Calculated properties

We ran r2SCAN+rVV10 on calcium nitride (C2/m) and found that its mean atomic volume is 16.9 Å3/atom.

When β-gallium(III) oxide is calculated with HSE06, the computed minimum direct band gap is 4.15 eV and the computed E_g (with SOC) is 4.13 eV. Experimentally, Ga2O3 (C2/m) has a smallest direct gap of 4.9 eV (β, ARPES) and a band gap of 4.9 eV (monoclinic).

We ran r2SCAN on the (0 0 1) surface of Ca3Cd3Ga8 intermetallic (Immm) and found that its E_surf is 0.73 J/m^2.

When Hf5N4 (I4/m) (no spin) is calculated with r2SCAN, the B_0 is 242 GPa.

We ran r2SCAN+rVV10 on CuZnZrTe3 (copper zinc zirconium telluride) (C2/m) and found that its total magnetic moment per atom is 0.00 μ_B/atom.

We ran r2SCAN+rVV10 on the (0001) surface of InTa2Se4 (indium tantalum selenide) (P6_3/mmc) and found that its E_surf is 0.21 J/m^2.

We ran r2SCAN+rVV10 on thortveitite (scandium disilicate) (C2/m) and found that its electron DOS mass is 2.03 m_0, its hole DOS mass is 5.72 m_0, its minimum energy separation to the next conduction band for states near the CBM is 0.57 eV, its m*_e along the lightest axis is 1.84 m_0, its m*_e along the heaviest axis is 2.56 m_0 and its abs(E_c↑ − E_c↓) is 0.00 eV.

We ran r2SCAN on V20FeSi4C7 (Cmm2) and found that its ρ is 6.05 g/cm3, its E_hull (compound itself excluded from the hull) is 77 meV/atom, its energy of cohesion is 5.83 eV atom⁻¹ and its DOS(E_F) is 0.41 per eV per atom.

We ran rev-vdW-DF2 on GaAsSe3 (Cmc2_1) and found that its total magnetic moment per atom is 0.00 μ_B/atom.

When LiNi2Cu3 intermetallic (R-3m) is calculated with r2SCAN, the modulus of rigidity is 60 GPa and the tensile modulus is 159 GPa.

When the (1 0 0) surface of Li8Ag5 intermetallic (I-43m) is calculated with r2SCAN, the E_surf is 0.66 J/m^2.

When K2LiGaAs2 (Ibam) is calculated with r2SCAN+rVV10, the static dielectric constant for point-charge screening is 11.2.

We ran r2SCAN on Sc3HfSi8 (scandium hafnium silicide) (Pmm2) and found that its mean formation energy of a set of vacancies is 1.55 eV.

We ran r2SCAN on half-Heusler hafnium nickel tin (F-43m) and found that its ρ is 10.54 g/cm3, its E_hull (compound itself excluded from the hull) is -199 meV/atom and its energy of cohesion is 5.44 eV atom⁻¹. Experimentally, it has a density of 10.5 g/cm³ (AgAsMg type, powder, X-ray density).

We ran band alignment in G0W0 (on r2SCAN's bands) on the (0 1 0) surface of MgZn2Te3 (magnesium zinc telluride) (Imm2) (against: water) and found that its G0W0 ionization potential is 6.61 eV, its depth of the G0W0 quasiparticle conduction band edge below the vacuum level is 3.66 eV, its height of the G0W0 conduction band minimum above the proton reduction level at pH 7 is 0.36 eV, its hole driving force for water oxidation (G0W0, pH 7) is 1.35 eV and its lesser of the water reduction and oxidation margins at pH 7 from G_0W_0 band edges of the most stable face is 0.36 eV.

When chromium replacing silicon (Cr_Si) in Cd2SnSiP4 (I-4) is calculated with the study of a defect (r2SCAN, against HSE06's band edges), the defect formation energy for a midgap Fermi level, minimized over the allowed atomic chemical potentials is 1.30 eV and the defect formation energy at mid-gap on the lowest-energy site under the most favorable growth conditions is 1.30 eV.

We ran HSE06 on CaNb2O4 (calcium niobium oxide) (Pbcm) and found that its computed minimum direct band gap is 2.38 eV, its ρ is 5.53 g/cm3 and its E_hull (compound itself excluded from the hull) is -95 meV/atom.

When Ba2UO5 (barium uranium oxide) (C2/c) is calculated with r2SCAN, the B_0 is 90 GPa.

We ran r2SCAN+rVV10 on MgGa2SiN4 (Pmn21) (anion: N) and found that its hydrolysis energy (forming NH3) is -1.51 eV per H₂O.

We ran r2SCAN+rVV10 on Nd2CoSb4 (neodymium cobalt antimonide) (P-4m2) and found that its mean atomic volume is 26.4 Å3/atom.

We ran r2SCAN+rVV10 on the (110) surface of zinc-blende BeSe (F-43m) and found that its ionization energy is 6.22 eV.

We ran r2SCAN on MnFe3Si4 (manganese iron silicide) (R3) and found that its ρ is 6.25 g/cm3, its E_hull (compound itself excluded from the hull) is 24 meV/atom, its energy of cohesion is 4.77 eV atom⁻¹ and its DOS(E_F) is 0.53 per eV per atom.

We ran r2SCAN on Ag5SbS4 (Cmc21) and found that its mean atomic volume is 21.2 Å3/atom. Experimentally, it has a volume of 21.06 Å³/atom (diffraction).

We ran r2SCAN on a neutral oxygen vacancy (V_O) in orthorhombic perovskite lanthanum scandate (O-rich) and found that its E_form is 6.89 eV.

When the (13-41) surface of PN5S3F2 (R3m) is calculated with r2SCAN+rVV10, the E_surf is 0.15 J/m^2.

We ran r2SCAN on CaMg5 (P-62m) and found that its mean atomic volume is 25.6 Å3/atom.

When the (1 3 0) surface of LaCu4Si2 (lanthanum copper silicide) (Cmmm) is calculated with r2SCAN, the E_surf is 1.28 J/m^2.

We ran r2SCAN on Ba2AgGa7 intermetallic (P-4m2) and found that its modulus of rigidity is 30 GPa and its tensile modulus is 76 GPa.

When beta-zinc diphosphide (P2_1/c) is calculated with HSE06 with spin-orbit coupling where it matters, averaged at 300 K, over all directions, the average hole effective mass (HSE06) is 0.45 m_0. As measured, it has a hole mass of 4.27 m_e (along a, exciton reflectivity and transmission spectra).

When the (1 0 0) surface of GaPb2Sb (gallium lead antimonide) (I-42d) is calculated with PBEsol (remark: perhaps lowered by a distortion), the E_surf is 0.35 J/m^2.

When interstitial Li in Ni9GaB8 (Cmcm) is calculated with r2SCAN, the interstitial lithium binding energy is -1.79 eV, the voltage for inserting one lithium atom is -1.79 V, the relaxation volume Ω_rel of an interstitial lithium atom is 9.6 Å^3 and the M_tot(host cell + one Li atom) − M_tot(host cell) is 0.00 μ_B.

We ran r2SCAN on barium tetratitanate (Pmmn) and found that its ρ is 4.50 g/cm3, its E_hull (compound itself excluded from the hull) is 9 meV/atom and its energy of cohesion is 6.67 eV atom⁻¹. As measured, it has a density of 4.522 g/cm³ (orthorhombic, calculated from X-ray cell).